Calculated properties

At the vdW-DF-cx level, tetragonal TiMn₂Pt intermetallic (space group P4/mmm) (spins parallel) shows a magnetization M of 0.98 μB/atom.
At the PBEsol+SOC level, rhombohedral Sc₂Ru₃Co intermetallic (space group R-3m) (+2% uniaxial strain along [0001]) shows a magnetization M of 0.06 μB/atom.
At the r2SCAN meta-GGA level, tetragonal Cr₃VAl₄ intermetallic (space group P4/mmm) shows a magnetization M of 1.38 μB/atom.
According to LDA+U, LiMgFeO3 (space group Imm2) (-1.5% uniaxial strain along [001]) has a magnetization M of 0.00 μB/atom.
According to r2SCAN meta-GGA, Mg4FeSTe4 (space group I-4) has a magnetization M of 0.40 μB/atom.
At the PBE+U level, HgVF5 (space group C2/c) shows a magnetization M of 0.00 μB/atom.
At the r2SCAN meta-GGA level, orthorhombic Cd₃MnS₃Se (space group Amm2) shows a magnetization M of 0.62 μB/atom.
At the r²SCAN+rVV10 level, monoclinic Mo₂VS₆ (molybdenum vanadium sulfide) (space group C2/m) shows a magnetization M of 0.07 μB/atom.
According to DFT-LDA, Co3N (space group P6322) has a magnetization M of 0.56 μB/atom.
At the DFT (PBEsol) level, tetragonal Sc₂FeRuCo₄C₂ (space group I4/mmm) shows a magnetization M of 0.19 μB/atom.
At the vdW-DF2 level, rhombohedral ZnV₂O₄ (zinc vanadium oxide) (space group R3m) (spins ferromagnetic) shows a magnetization M of 0.57 μB/atom.
According to optPBE-vdW, NbWCo10 (space group P312) has a magnetization M of 0.83 μB/atom.
According to r2SCAN meta-GGA, trigonal Ba₅V₅O₁₄ (barium vanadium oxide) (space group P-3m1) (+0.5% biaxial strain in the (0001) plane) has a magnetization M of 0.29 μB/atom.
At the r2SCAN meta-GGA level, FeB2 (space group P6/mmm) (on the lattice of AlB2) shows a magnetization M of 1.12 μB/atom.
Measurements on unstrained FeCo2Ge (full-Heusler, Fm-3m) find a saturation moment per atom of 1.435 μB. According to SOGGA, L21 FeCo₂Ge (-3% biaxial strain in the (110) plane, other dimensions held) has a magnetization M of 1.28 μB/atom.
At the r2SCAN meta-GGA level, orthorhombic PtCoNi₁₄ intermetallic (space group Amm2) shows a magnetization M of 0.80 μB/atom.
At the PBEsol+SOC level, rhombohedral BiCrF₆ (bismuth chromium fluoride) (space group R-3) shows a magnetization M of 0.37 μB/atom.
At the r²SCAN+rVV10 level, cubic potassium manganese chloride (space group Pm-3m) shows a magnetization M of 0.00 μB/atom.
According to r²SCAN+D3(BJ), CoO2 (space group R-3m) has a magnetization M of 0.33 μB/atom.
According to mBEEF, tetragonal MnZn intermetallic (space group P4/mmm) (spins parallel) has a magnetization M of 1.91 μB/atom.
According to BEEF-vdW, orthorhombic Hf₂Ir₅Mn intermetallic (space group Amm2) has a magnetization M of 0.42 μB/atom.
According to rSCAN, rhombohedral RuCo₃Ag intermetallic (space group R3m) (at 8 GPa) has a magnetization M of 1.28 μB/atom.
At the DFT-LDA level, PuPb (space group Cmmm) shows a magnetization M of 2.90 μB/atom.
At the HSE06 hybrid DFT level, cubic ErZrCo₂ intermetallic (space group Fm-3m) shows a magnetization M of 1.10 μB/atom.